With SevenNet-0 (machine-learned potential), we obtain for YZnAl [P6_3/mmc] (-1.2% biaxial strain in the (0001) plane) an energy relative to the unstrained cell of 2.227 meV/atom and a mean in-plane stress, positive in tension of -1.422 GPa. With r2SCAN+D3(BJ), we obtain for orthorhombic SiS2 (+2% uniaxial strain along [001]) a volume of 25 Å³ per atom. As measured, unstrained SiS2 (Ibam) has a volume of 24.96 Å³/atom (diffraction). Calculations on In3PAsSb [Pm] with PBEsol yield a volume of 29 Å³ per atom. Calculations on Cu9In2Ge [P4/mmm] (+2% biaxial strain in the (110) plane) with HSE06 yield a density of states within about 0.4 eV of the Fermi level of 0.262 states/eV per atom, an energy relative to the unstrained cell of 6.688 meV/atom and a mean in-plane stress, positive in tension of 3.679 GPa. With PBEsol, we obtain for coesite (SiO2) [C2/c] (-0.8% uniaxial strain along [001]) a volume of 12 Å³ per atom. In experiments on unstrained SiO2 (C2/c), the volume is 11.45 Å³/atom (diffraction). With PBEsol, we obtain for Sc6In2N [Fm-3m] a volume of 20 Å³ per atom. With PBEsol, we obtain for D03 Mn3Si (remark: doubtful) a lattice constant a of 5.566 Å, a density of 7.432 g/cm³, a mean distance to the nearest neighbour of 2.410 Å, a shortest distance from Mn to its first shell of neighbours of 2.410 Å and a longest distance from Mn to its first shell of neighbours of 2.410 Å. In experiments on Mn3Si (Fm-3m), a = 5.728 Å (DO3, powder, X-ray diffraction) and the density is 6.71 g/cm³ (low temperature form, pycnometry). With PBEsol, we obtain for TiFe4In [F-43m] (remark: doubtful) a density of states within about 0.2 eV of the Fermi level of 0.691 states/eV per atom, a spin polarisation near the Fermi level of 5.72 %, a shear modulus (Hill average) of 87.47 GPa, a Young's modulus (Hill average) of 225.5 GPa, an elastic constant C11 of 276.9 GPa and an elastic constant C12 of 128.4 GPa. With PBEsol, we obtain for CaH2 [Fm-3m] (started as Pbcn) a volume of 13 Å³ per atom. Measurements on CaH2 (Pnma) find a volume of 11.98 Å³/atom (diffraction). Calculations on chalcopyrite CdGeAs2 [I-42d] (-3.6% biaxial strain in the (100) plane, other dimensions held) with HSE06 yield a computed smallest direct gap of 0.894 eV. In experiments on unstrained CdGeAs2 (I-42d), the band gap is 0.57 eV. Calculations on Ta2Zn2C [R-3m] with r²SCAN yield a formation energy of -0.3 eV per atom. Calculations on ordered SnS1.5Se0.5 [P3m1] (+3% biaxial strain in the (0001) plane) with rev-vdW-DF2 yield a computed band gap of 0.5 eV. With PET-OMat-S (machine-learned potential), we obtain for Ta2Hf3CrN6 [C2/m] a volume of 11 Å³ per atom. Calculations on KCu3V4O12 [R-3] with r²SCAN yield a magnetic moment of 0.2 μB per atom. With r²SCAN, we obtain for Ca4SbSe2Cl [I4/mmm] an elastic constant C33 of 82.14 GPa, an elastic constant C44 of 23.26 GPa, a Poisson's ratio (Hill average) of 0.225, a longitudinal speed of sound in a polycrystal of 4.790 km/s, a transverse speed of sound in a polycrystal of 2.854 km/s and an elastic Debye temperature of 310.5 K. With HSE06, we obtain for CuSnSb2 [I-42d] (+1.5% biaxial strain in the (001) plane, other dimensions held) a computed band gap of 0.0 eV. With LDA, we obtain for NaHS [P4/nmm] a volume of 17 Å³ per atom. With HSE06, we obtain for Ti2Mo2Se3Te5 [Cm] (at 8 GPa) a computed band gap of 0.0 eV. With GLLB-SC, we obtain for Ba3SSe2 [P-3m1] (+2% biaxial strain in the (11-20) plane) a computed band gap of 4.1 eV. Calculations on Rh2NiCu5 [C2/m] with PBEsol yield a density of states within about 0.2 eV of the Fermi level of 0.891 states/eV per atom, a spin polarisation near the Fermi level of -11.68 % and a largest spin moment on one atom of 0.210 μB. Calculations on ZnS [P3m1] (-1.6% biaxial strain in the (11-20) plane) with r²SCAN yield an electron effective mass of 0.20 electron masses. Measurements on unstrained ZnS (phase not stated) find an electron mass of 0.28 m_e (at Γ). With PBEsol, we obtain for β-Si3N4 [P63/m] (-2.4% uniaxial strain along [0001], other dimensions held) a static dielectric constant of 8. When unstrained Si3N4 (P63/m) is measured, the static permittivity is 7.9 (ceramic, hot-pressed, at 10 GHz). Calculations on Ru2NiAgAl6 [Amm2] with BEEF-vdW yield a density of states within about 0.2 eV of the Fermi level of 0.160 states/eV per atom. Calculations on ordered Mo0.5W0.5O3 [P4mm] (-2.4% uniaxial strain along [110]) with PBEsol (remark: doubtful) yield an electron effective mass of 0.33 electron masses.